Crystal  Space group  Case  observed  Theory  Remark  Result
mullite-type Bi2Al4O9  -  Zn_Bi defect, 1 in 4  -  HSE  -  calculated maximum bandgap in the neighbourhood of the Fermi energy 4.038 eV; calculated highest occupied to lowest unoccupied eigenvalue gap 0.122 eV; net spin magnetic moment per cell 1 Bohr magnetons; highest spin magnetic moment among all atomic sites 0.119 Bohr magnetons
MgZn5Te6 (magnesium zinc telluride)  P3m1  -  -  PBEsol+D3(BJ)  -  calculated maximum bandgap in the neighbourhood of the Fermi energy 1.199 eV; calculated highest occupied to lowest unoccupied eigenvalue gap 1.199 eV
TlHgCl3 (thallium mercury chloride)  Pnma  Cd_Tl defect, 1 in 8  undoped TlHgCl3 (Pnma): band gap 2.74 eV (single crystal, 292 K, optical absorption edge)  OFR2  -  calculated maximum bandgap in the neighbourhood of the Fermi energy 1.964 eV; calculated highest occupied to lowest unoccupied eigenvalue gap 0.000 eV
RbAg2FeV2O8  P-3  Rb_Ag (q = 0) defect, 42-atom cell  -  DD-RSH-CAM  not the ground state  calculated maximum bandgap in the neighbourhood of the Fermi energy 4.853 eV; calculated highest occupied to lowest unoccupied eigenvalue gap 4.853 eV; net spin magnetic moment per cell 15 Bohr magnetons; highest spin magnetic moment among all atomic sites 4.383 Bohr magnetons
HfSnO4 (hafnium tin oxide)  Pmmm  Cl_O defect (next to 1 Hf and 2 Sn), 12.5% Cl  -  r2SCAN+SOC  -  calculated maximum bandgap in the neighbourhood of the Fermi energy 1.066 eV; calculated highest occupied to lowest unoccupied eigenvalue gap 0.000 eV
ZrTeHI  -  two-dimensional crystal  -  HSEsol  -  calculated maximum bandgap in the neighbourhood of the Fermi energy 2.305 eV; calculated highest occupied to lowest unoccupied eigenvalue gap 2.305 eV
Mg2CdTe3 (magnesium cadmium telluride)  Cc  P_Te defect (site 1 of 3), 1 in 18  -  HSE  doubtful: a missing or small moment may come from starting with too little spin, or none  calculated maximum bandgap in the neighbourhood of the Fermi energy 2.580 eV; calculated highest occupied to lowest unoccupied eigenvalue gap 0.000 eV
In2Al3N5  I-4m2  neutral Al-on-In antisite, 50-atom cell  -  GGA-PBEsol  -  calculated maximum bandgap in the neighbourhood of the Fermi energy 1.550 eV; calculated highest occupied to lowest unoccupied eigenvalue gap 1.550 eV